Computed values

Calculations on ZrTiCl₈ (space group P2) (+1% biaxial strain in the (001) plane) with PBE+D3(BJ) (remark: doubtful) yield a hole mass (harmonic mean over directions) of 2.022 m_e.
With GGA-PBE, we obtain for Hg₄S₂SeTe (space group P3m1) (P3m1 order with 40% unlike pairs) a lattice constant a of 4.400 Å, a lattice constant c of 14.48 Å, a density of 7.340 g/cm³ and a mean distance to the nearest neighbour of 2.649 Å.
In experiments on ZrC (Fm-3m), the shear modulus is 168 GPa (average shear modulus), the Young's modulus is 390 GPa (293 K), the C11 is 472 GPa (rock salt, single crystal), the C12 is 98.7 GPa (single crystal, 298 K, carbon-deficient, ZrC0.89 to ZrC0.94), the C44 is 159.3 GPa (single crystal, 298 K, carbon-deficient, ZrC0.89 to ZrC0.94) and the Poisson's ratio is 0.2 (face-centred cubic). Calculations on B1 ZrC with SevenNet-l3i5 (machine-learned potential) yield a shear modulus (Hill average) of 149.8 GPa, a Young's modulus (Hill average) of 367.5 GPa, an elastic constant C11 of 457.8 GPa, an elastic constant C12 of 106.8 GPa, an elastic constant C44 of 134.8 GPa and a Poisson's ratio (Hill average) of 0.226.
Calculations on MnZrO3 (space group R-3) with GGA-PBEsol (remark: doubtful) yield a mean electron mass of 2.34 m_e.
Measurements on unstrained PbS (Fm-3m) find a volume of 25.91 Å³/atom (150 K, diffraction). Calculations on rock-salt PbS (+1.6% uniaxial strain along [001]) with PET-MAD-S 1.6 (machine-learned potential) yield a volume of 27 Å³/atom.
Calculations on Pb₂GaBiO₆ (space group P4/mmm) (on the lattice of Pb2GaVO6) with GGA-PBEsol yield a mean distance to the nearest neighbour of 2.043 Å and a mean distance from the Bi site to its 6 nearest neighbours of 1.958 Å.
Calculations on Nb₃Co₃SnGeSi₂ (space group Pm) (+1% uniaxial strain along [100]) with GGA-PBEsol yield a volume of 15 Å³/atom.
With GGA-PBEsol, we obtain for HfWO4 (space group Pc) (+1% uniaxial strain along [001]) a longest distance from W to its first shell of neighbours of 2.168 Å.
Calculations on Na₂H₄NiSe₂O₁₀ (space group P-1) (+1% biaxial strain in the (100) plane) with MACE-MPA-0 (machine-learned potential) yield a volume of 11 Å³/atom.
Calculations on Co4Pd (space group Cmcm) (+1.5% uniaxial strain along [100]) with SevenNet-l3i5 (machine-learned potential) yield a volume of 12 Å³/atom.
With GGA-PBEsol, we obtain for PdNiGe₂ (space group Pmn2₁) (+1.8% shear strain between [100] and [001]) a calculated band gap of 0.0 eV.
With GGA-PBEsol, we obtain for MnS₂ (space group Pnnm) a net moment of 0.0 μB/atom.
With WC, we obtain for TiSiO₄ (space group F222) a calculated smallest direct gap of 3.652 eV.
With HSE, we obtain for ZrTiS₂Se₂ (space group P3m1) (-2% biaxial strain in the (0001) plane) (remark: doubtful: the gap is so narrow that the bands may be crossed or inverted) a calculated smallest direct gap of 0.680 eV.
Calculations on In₂SeS (space group P-6m2) with PBE+D3(BJ) yield a volume of 28 Å³/atom.
Calculations on B2 CoAl (space group Pm-3m) with GGA-PBE yield a density of states within about 0.2 eV of the Fermi level of 0.429 states/eV per atom.
Calculations on WMo₂S₄Se₂ (space group Cm) (+0.75% uniaxial strain along [010]) with PET-OMat-S+D3(BJ) (machine-learned potential) yield a volume of 18 Å³/atom.
In the lab, unstrained SnO2 (P42/mnm) shows an electron mass of 0.3 m_e (density-of-states). Calculations on cassiterite (SnO₂) (+1.5% biaxial strain in the (110) plane) with GGA-PBEsol yield a mean electron mass of 0.16 m_e.
When unstrained ZrO2 (P42/nmc) is measured, the volume is 11.13 Å³/atom (diffraction). Calculations on ZrO₂ (space group P4₂/nmc) (+2% uniaxial strain along [001]) with PW91 yield a volume of 12 Å³/atom.
When MgMn6Sn6 (P6/mmm) is measured, the ordered moment is 2.32 μB (powder, for Mn, 2 K, neutron diffraction). With r²SCAN, we obtain for MgMn₆Sn₆ (space group P6/mmm) (spins alternating (10-11) planes) a density of states within about 0.4 eV of the Fermi level of 0.582 states/eV per atom and a largest spin moment on one atom of 3.316 μB.
Calculations on Pb₂GaSbO₆ (space group P4/mmm) with HSE06@PBE yield a calculated band gap of 1.9 eV.
With rev-vdW-DF2, we obtain for SnC (space group R3m) an energy of formation of 1.2 eV/atom.
With GGA-PBEsol, we obtain for Sr₂ZrTiO₆ (space group P4/mmm) an energy of formation of -3.3 eV/atom.
Calculations on TiTaNb2Rh4 (space group Amm2) with PET-OMat-S (machine-learned potential) yield an energy of formation of -0.5 eV/atom.